Calculated properties

PbAs2O6 (space group P-31m)
functional: r²SCAN
magnetic moment per atom: 0.00 μB/atom

PaLuO4 (space group R-3m), temperature: 300
functional: r²SCAN
κL along the highest-κ direction at 300 K (r2SCAN, BTE): 7.16 W/m-K
mean κ_lat at 300 K with no phonon–isotope scattering (r2SCAN phonon BTE): 6.95 W/m-K
fractional four-phonon contribution to the inverse lifetime of heat-carrying phonons at 300 K from Boltzmann transport theory at the r2SCAN level: 7 %
phonon MFP at 50% of cumulative κL at 300 K from the Boltzmann transport equation with r2SCAN: 15.9 nm

CaSi2H4I2 (space group C2/m)
functional: r²SCAN
ion-clamped dielectric constant (r²SCAN): 3.94

antimony selenoiodide (space group F-43m)
functional: r²SCAN+rVV10
E_f: -0.33 eV/atom
measured: SbSeI (Pnma): formation enthalpy -22.3 kcal/mol (vapour pressure measurement)

defect chalcopyrite HgGa2Te4 (space group I-4)
functional: r²SCAN
ion-clamped dielectric constant (r²SCAN): 10.03

InTe (space group R3m)
functional: HSE06
calculated minimum direct energy gap: 1.38 eV
D_calc: 5.12 g cm⁻³
measured: InTe (I4/mcm): band gap 0.22 eV (polycrystal, optical absorption), density 6.29 g/cm³ (298 K)

TlKSe2 (space group I-42d)
functional: r²SCAN, averaged at 300 K
mean hole effective mass mh*: 0.70 m_0

mercury titanate (space group R3c)
functional: r²SCAN
remark: without LO-TO splitting
highest optical phonon frequency at Γ: 768 cm^-1

NiY3C4 (space group Immm)
functional: r²SCAN
solar absorptivity of a planar surface: 55 %
−Re(ε)/Im(ε) at a wavelength of 633 nm: 0.00
reflectance (633 nm): 42 %
VLT of a 10 nm film: 44 %

Ga2La (space group P6/mmm)
functional: r²SCAN
ρph(300 K) along the best-conducting direction (r2SCAN): 44.20 μΩ cm
resistivity ratio of the least conductive to the most conductive direction at the r2SCAN level: 2.09
ρph(77 K) from Ziman's formula with r2SCAN: 11.32 μΩ cm
temperature coefficient of the phonon-limited resistivity at 300 K in r2SCAN: 0.34 % per K
Drude relaxation time at 300 K (r2SCAN): 6.2 fs
r2SCAN plasma frequency: 3.84 eV

BeSrO2 (space group R-3c)
functional: r²SCAN
D_calc: 4.09 g cm⁻³
E_compound − E_competing phases: 10 meV per atom
cohesive energy Ec: 5.79 eV/atom

W2CuBiO8 (space group P-1)
functional: a calculation of effective masses (r²SCAN on HSE06's structure, without spin-orbit coupling)
smallest principal effective mass of holes: 3.14 m_0
maximum eigenvalue of the hole effective-mass tensor: 28.5 m_0
energy separation to the next band at the valence band maximum: 0.63 eV
smallest splitting between the lowest and next conduction bands near the conduction band minimum: 0.29 eV
minimum splitting between the top two valence bands near the VBM: 0.44 eV